Computed values

[PBE0@PBE] ZnTe, uniaxial strain ∥ [110]: +3%, transverse dimensions constant: calculated bandgap = 2.4 eV [experiment: unstrained ZnTe (F-43m): band gap = 2.39 eV (2 K)]
[PBEsol+D3(BJ)] gamma-CuBr (F-43m): calculated bandgap = 0.9 eV [experiment: band gap = 2.99 eV (zincblende)]
[DFT (PBE)] SnSi3O8 (C2/m), +1.5% shear strain between [100] and [010]: calculated bandgap = 3.0 eV
[HSE06@PBE] HgCl (I4/mmm), -2% biaxial strain in the (100) plane: calculated bandgap = 3.3 eV [experiment: unstrained HgCl (I4/mmm): band gap = 3.5 eV]
[DFT (r2SCAN)] WSSe (P-6m2), biaxial ε_∥ = +1%, (0001) plane: calculated bandgap = 0.7 eV [experiment: WSSe (P3m1): optical gap = 1.84 eV (film, 1 layer, photoluminescence band centre)]
[TPSS] CuInSnO4 (Pmc21), at 7.5 GPa: calculated bandgap = 0.0 eV
[DFT (LDA)] SnSb2Se2Te2 (R-3m), biaxial ε_∥ = -1.6%, (0001) plane: calculated bandgap = 0.0 eV
[DFT (r2SCAN)] SnO2 (I41/amd), on the lattice of TiO2: calculated bandgap = 4.0 eV [experiment: unstrained SnO2 (phase not stated): band gap = 3.6 eV (bulk, approximate)]
[SCAN] ZrSiN2O (Cc), with the lattice vectors of GeSiN2O: calculated bandgap = 3.6 eV
[PBEsol0] NiV2O6 (P-1), uniaxially strained by +2% along [001]: calculated bandgap = 3.6 eV
[DFT (PBE)] TaNbCo6 (P4/mmm), -0.8% biaxial strain in the (001) plane: calculated bandgap = 0.0 eV
[vdW-DF] WMoS4 (P-6m2), biaxial ε_∥ = -2.4%, (0001) plane: calculated bandgap = 1.2 eV [experiment: unstrained WMoS4 (alloy, P63/mmc): band gap = 1.4 eV (photoluminescence at ambient conditions)]
[hybrid DFT (HSE06)] CoAl2O4 (Fd-3m), with the lattice vectors of CoNi2O4: calculated bandgap = 4.8 eV [experiment: CoAl2O4 (Fd-3m): band gap = 3.9 eV (powder, nanostructure, diffuse reflectance)]
[DFT (PBEsol)] Ti4S4Te3Se, two-dimensional crystal, strained +4.8% along both in-plane axes: calculated bandgap = 0.0 eV
[PW91] HfZr3O8 (Amm2), biaxial ε_∥ = -2%, (001) plane: calculated bandgap = 4.2 eV
[HSE06@PBE] hexagonal YAlO3 (P63/mmc): calculated bandgap = 5.4 eV
[revPBE+D3] In3Al2P5 (I-4m2), (001) plane strained biaxially by +2%, remaining dimensions unchanged: calculated bandgap = 1.2 eV [experiment: In3Al2P5 (alloy, P63mc): band gap = 2.23 eV (nanostructure, 300 K, photoluminescence)]
[DFT (PBE)] SrRuO3 (Pnma), uniaxially strained by -3% along [001]: calculated bandgap = 0.0 eV [experiment: unstrained SrRuO3 (Pnma): band gap = 0 eV (a metal, no gap)]
[optB86b-vdW] Sc4GaN5 (R-3m): calculated bandgap = 0.4 eV
[DFT (r2SCAN)] CrNbO4 (I-4m2), biaxial ε_∥ = +3%, (001) plane (remark: doubtful): calculated bandgap = 0.8 eV [experiment: unstrained CrNbO4 (alloy, P42/mnm): band gap = 2.39 eV (UV-vis diffuse reflectance)]
[DFT (r2SCAN)] Sc2LuAlO6 (P-6m2), 1.5 GPa: calculated bandgap = 4.0 eV
[DFT (PBEsol)] HfSiC2 (R3m): calculated bandgap = 1.2 eV
[PBE0] HfZr2TiO8 (P2/m), biaxial ε_∥ = +2%, (001) plane: calculated bandgap = 4.6 eV
[PBE0] BaLa3P3S (P-6m2): calculated bandgap = 2.1 eV